{"formula": "Al3H4F5", "sg": "#15", "xc": "HSE06", "ΔH_f [eV per atom]": -2.0}
{"formula": "Bi6MoO9Cl6", "sg": "C2/m", "xc": "r²SCAN+D4", "bulk modulus [GPa]": 53}
{"formula": "Al2Nb3C2", "sg": "#194", "xc": "r2SCAN", "calculated band-gap energy [eV]": 0.0}
{"formula": "WB3", "sg": "#194", "case": "(20-23)-oriented surface", "xc": "r2SCAN", "work function Φ [eV]": 5.8}
{"formula": "B2 CoFe", "measured": "volume 11.66 Å³/atom (diffraction)", "xc": "r2SCAN", "volume [Å3/atom]": 11}
{"formula": "Zr2Cd3", "sg": "I4/mmm", "xc": "r2SCAN", "remark": "the magnetic order is undecided", "magnetic moment [μB per atom]": 0.3}
{"formula": "Ca18Mg5PtO24", "sg": "P-1", "case": "compare: mixture", "xc": "RPBE against the same mixture relaxed again", "energy above the competing-phase mixture (RPBE) [meV/atom]": 99}
{"formula": "delafossite CuSmO2", "xc": "r2SCAN", "shear elastic modulus [GPa]": 31, "tensile modulus [GPa]": 86}
{"formula": "TlInCl2", "sg": "P4mm", "case": "(111) surface", "xc": "r²SCAN+rVV10", "surface formation energy [J/m²]": 0.3}
{"formula": "In2Cu5Lu3O10", "sg": "#12", "xc": "HSE06", "calculated minimum direct band gap [eV]": 2.90, "calculated E_g^SOC [eV]": 2.83}
{"formula": "Sn3CoBr3", "sg": "#11", "xc": "r²SCAN+rVV10", "remark": "the magnetic order is undecided", "largest local moment [μB]": 0.81, "saturation magnetisation μ_0M_s [T]": 0.03, "modulus of the electron spin polarization P(E_F) [%]": 16, "energy of the lowest non-ferromagnetic order relative to the ferromagnetic state [meV per magnetic atom]": 1}
{"formula": "SnPbCo2W2Ta2", "sg": "#139", "xc": "r2SCAN", "largest local moment [μB]": 1.20, "saturation magnetisation μ_0M_s [T]": 0.00, "modulus of the electron spin polarization P(E_F) [%]": 0.00, "energy of the lowest non-ferromagnetic order relative to the ferromagnetic state [meV per magnetic atom]": -5}
{"formula": "Sn2Ca3As2Se2", "sg": "#164", "xc": "r2SCAN", "shear elastic modulus [GPa]": 35, "tensile modulus [GPa]": 85}
{"formula": "Mg2Hf3Se8", "sg": "P213", "case": "interstitial Li", "xc": "r²SCAN+rVV10", "remark": "may include the filling of a band", "E_bind (single Li interstitial) [eV]": 1.31, "insertion voltage for a single Li atom [V]": 1.31}
{"formula": "Ca2SbI", "sg": "R-3m", "xc": "r²SCAN+rVV10", "bulk modulus [GPa]": 29}
{"formula": "black dioptase (CuSiO3)", "sg": "#148", "xc": "r2SCAN", "magnetic moment [μB per atom]": 0.0}